With DFT (PBE), we obtain for Sr2PtO2S2 (Imm2) (under 9 GPa) a lattice parameter a of 3.990 Å, a b of 4.472 Å, a cell parameter along the c axis of 13.78 Å, a mass density of 6.301 g/cm^3, a nearest-neighbor distance averaged over all atoms of 2.234 Å and a shortest center-to-vertex distance in the O coordination polyhedron of 2.018 Å.

With DFT (r2SCAN), we obtain for Sc3TiO6 (P-62m) a mass density of 3.268 g/cm^3, a nearest-neighbor distance averaged over all atoms of 1.969 Å, a lattice parameter a of 6.343 Å, a cell parameter along the c axis of 4.066 Å and a ⟨d⟩ from the Sc site to its 5 NNs of 2.101 Å.

With MACE-MPA-0+D3(BJ) (machine-learned potential), we obtain for Ag2ClI (P4mm) a lowest zone-center optical phonon frequency (negative if imaginary) of -28.10 cm^-1.

Calculations on wurtzite GaAs (P63mc) (+1.2% uniaxial strain along [0001]) with GFN1-xTB (tight binding) (remark: without LO-TO splitting) yield a highest-frequency Γ mode without LO–TO splitting of 215 cm^-1. Experiment gives GaAs (P63mc) a highest zone-centre phonon of 267 cm⁻¹ (nanostructure, Raman scattering at room temperature).